{"formula": "K2Hg3Ge2S8", "sg": "C2", "xc": "r2SCAN+rVV10", "volume [Å³ per atom]": 26, "measured": "volume 25.76 Å³/atom (293 K, diffraction)"}
{"formula": "Sr2Zn3As2O2", "sg": "I4/mmm", "xc": "r²SCAN", "volume [Å³ per atom]": 18}